Calculated properties

Task: estimate the rigid-ion Morse (force field) result for zinc metastannate (R32).
Answer: compression modulus 160 GPa

Task: estimate the DFT-LDA result for Li2MgPb (P63/mmc) (remark: doubtful: it includes the strain energy of another functional's geometry).
Answer: formation energy from the elements -0.29 eV/atom

Q: What does HSE give for Sc<sub>2</sub>InN<sub>3</sub> (Immm) (ε<sub>biax</sub> = +2.4% in the (001) plane, all other strains zero)?
A: The calculated bandgap energy is 2.29 eV.

Q: What does PBE0@PBE give for β-Ge3N4 (P63/m) (-1% biaxial strain in the (0001) plane)?
A: The calculated direct gap E<sub>g</sub>,dir is 4.101 eV.

Q: What does GGA-PBE give for a two-dimensional crystal of HfVS<sub>4</sub> (+1.6% in-plane uniaxial strain perpendicular to the shortest lattice vector)?
A: The D(E) averaged from about 0.2 eV below to about 0.2 eV above E<sub>F</sub> is 0.454 states/eV per atom, the spin polarization near the Fermi level is 95.11 %, the maximum spin magnetic moment on a single atom is 1.068 μ_B, the E<sub>strain</sub> is 1.792 meV/atom and the 2D uniaxial stress σ (positive in tension) is 1.104 N/m.

Q: What does rigid-ion Morse (force field) give for Ba<sub>4</sub>Ti<sub>3</sub>O<sub>10</sub> (Cmce) (under uniaxial strain of +2.4% in the [010] direction) (remark: doubtful)?
A: The atomic volume is 14.0 A^3/atom.

Task: estimate the GGA-PBEsol result for CuMgSe<sub>2</sub> (R3m) (under uniaxial strain of -1% in the [0001] direction).
Answer: a-axis lattice constant 3.999 Å, c-axis length 19.72 Å, mass density 4.483 g/cm³, average nearest-neighbor distance 2.418 Å, shortest center-to-vertex distance in the Cu coordination polyhedron 2.384 Å and maximum distance from Cu to its first-shell neighbors 2.393 Å

Q: What does GGA-PBEsol give for Ta<sub>2</sub>WMo<sub>2</sub> (Fmmm) (biaxial ε<sub>∥</sub> = +1.5%, (001) plane)?
A: The a-axis lattice constant is 3.222 Å, the cell length b is 4.635 Å, the c-axis length is 22.12 Å, the mass density is 14.83 g/cm³, the average nearest-neighbor distance is 2.703 Å and the shortest center-to-vertex distance in the W coordination polyhedron is 2.677 Å.

Q: What does GGA-PBE give for HfTi<sub>2</sub>MoN<sub>4</sub> (P3m1) (under an applied pressure of 3 GPa)?
A: The D(E) averaged from about 0.2 eV below to about 0.2 eV above E<sub>F</sub> is 0.581 states/eV per atom.

Task: estimate the RPBE result for Ga<sub>3</sub>Al<sub>3</sub>P<sub>5</sub>As (P3m1) (biaxial ε<sub>∥</sub> = +1%, (0001) plane).
Answer: atomic volume 22.4 A^3/atom

Task: estimate the PBE+D3(BJ) result for NbSeS (P-6m2).
Answer: formation energy from the elements -1.00 eV/atom

Task: estimate the r²SCAN result for NbZr<sub>3</sub>Si<sub>4</sub> (Pmmm).
Answer: formation energy from the elements -0.50 eV/atom

Task: estimate the GGA-PBE result for Lu6Co2In (Immm).
Answer: magnetization M 0.00 Bohr magnetons per atom

Task: estimate the HSE06@PBE result for 1T-tin diselenide (P-3m1) (biaxial ε<sub>∥</sub> = +2%, (0001) plane).
Answer: calculated direct gap E<sub>g</sub>,dir 0.942 eV
As measured, unstrained SnSe2 (P-3m1) has a smallest direct gap of 1.62 eV (optical measurement).

Q: What does SCAN give for CaCo<sub>2</sub>As<sub>2</sub> (I4/mmm)?
A: The magnetization M is 0.31 Bohr magnetons per atom.

Q: What does r²SCAN give for NaInTe<sub>2</sub> (I4/mcm)?
A: The mass density is 5.138 g/cm³, the average nearest-neighbor distance is 3.010 Å, the a-axis lattice constant is 8.371 Å, the c-axis length is 7.251 Å and the average nearest-neighbor distance at the 10-coordinate Na site is 3.572 Å.
As measured, it has a = 8.33, c = 7.27 Å.

Q: What does PBE0 give for antifluorite Li2S (Fm-3m)?
A: The calculated direct gap E<sub>g</sub>,dir is 5.971 eV.

Q: What does GGA-PBEsol give for ordered TiSi<sub>0.5</sub>Ge<sub>0.5</sub> (Pmmm) (biaxial ε<sub>∥</sub> = +0.75%, (001) plane) (remark: doubtful)?
A: The E<sub>strain</sub> is 1.066 meV/atom.

Q: What does PBE+D3(BJ) give for TaNbS<sub>2</sub>Se<sub>2</sub> (P3m1) (remark: doubtful)?
A: The D(E) averaged from about 0.4 eV below to about 0.4 eV above E<sub>F</sub> is 0.671 states/eV per atom.

Q: What does TPSS give for FeSeS (Pmn21)?
A: The calculated direct gap E<sub>g</sub>,dir is 1.209 eV.

Q: What does GFN1-xTB (tight binding) give for Al<sub>5</sub>NP<sub>3</sub>As (Imm2) (remark: without LO-TO splitting)?
A: The highest phonon wavenumber at q = 0 (without LO–TO splitting) is 438 cm^-1.

Task: estimate the GGA-PBE result for PtGe2 (Pnnm) (-0.5% biaxial strain in the (100) plane).
Answer: a-axis lattice constant 5.858 Å, cell length b 6.250 Å, c-axis length 2.965 Å, mass density 10.41 g/cm³, average nearest-neighbor distance 2.528 Å and shortest center-to-vertex distance in the Pt coordination polyhedron 2.528 Å
As measured, PtGe2 (Pnnm) has a = 5.779, b = 6.197, c = 2.914 Å (diffraction, on the paper's own axes).

Q: What does MACE-MPA-0 (machine-learned potential) give for Ti<sub>4</sub>Al<sub>2</sub>CP (P-3m1)?
A: The C<sub>44</sub> is 103.5 GPa.

Task: estimate the DFT-LDA result for ordered Ti<sub>0.75</sub>Zr<sub>0.25</sub>O<sub>2</sub> (P-4m2).
Answer: electron band mass 0.73 m_0